{"compound": "anti-CdCl2-type Cs₂O", "system": "-2.25% biaxial strain in the (0001) plane, other dimensions held", "method": "PET-MAD-S 1.6 (machine-learned potential)", "remark": "doubtful: it relaxed to a cell whose proportions differ from the given one's by over 8%", "softest optical mode frequency at q = 0 (negative if unstable) [cm-1]": 55.55}
{"compound": "tetragonal NbOCl₃", "space_group": "No. 113", "system": "+3.6% uniaxial strain along [100], other dimensions held", "method": "rev-vdW-DF2", "strain energy [meV per atom]": 0.768, "uniaxial stress (tension positive) [GPa]": 0.529}
{"compound": "orthorhombic CuTe", "method": "rev-vdW-DF2", "K_0 [GPa]": 29}
{"compound": "Hf3Sb2S3", "space_group": "P-62m", "method": "PET-OMAD-S (machine-learned potential)", "softest optical mode frequency at q = 0 (negative if unstable) [cm-1]": 83.58}
{"compound": "hexagonal TaB₂", "space_group": "No. 194", "method": "PW91", "density of electronic states g(E) within roughly 0.4 eV on either side of the Fermi level [states/eV per atom]": 0.098}
{"compound": "cubic NbGe", "space_group": "No. 225", "method": "DFT-PBEsol", "density of electronic states g(E) within roughly 0.2 eV on either side of the Fermi level [states/eV per atom]": 0.712, "average Fermi velocity [10⁵ m/s]": 4.976}
{"compound": "orthorhombic Ni₃AgCu₂Sn₂", "space_group": "No. 25", "method": "DFT-PBE", "first-shell Cu bond distance (max.) [Å]": 3.084}
{"compound": "CoF2", "space_group": "P42/mnm", "method": "DFT-PBE", "remark": "not the ground state", "highest spin moment of any atom [μ_B]": 2.707, "measured": "ordered moment 2.57 μB (rutile, powder, for Co, neutron diffraction)"}
{"compound": "triclinic CsSrBr₃", "space_group": "No. 1", "method": "HSE06@PBE", "calculated E_g^dir [eV]": 5.487}
{"compound": "Ni2SO", "space_group": "P4/mmm", "method": "DFT-PBE", "remark": "doubtful", "volume [A^3/atom]": 11.3}
{"compound": "CsCl-type TiCo", "method": "DFT-PBE", "remark": "doubtful", "K_0 [GPa]": 178, "measured": "bulk modulus 154 GPa"}
{"compound": "rhombohedral Ni₄GeSi₃", "space_group": "No. 146", "method": "PET-OMat-S (machine-learned potential)", "K_0 [GPa]": 163}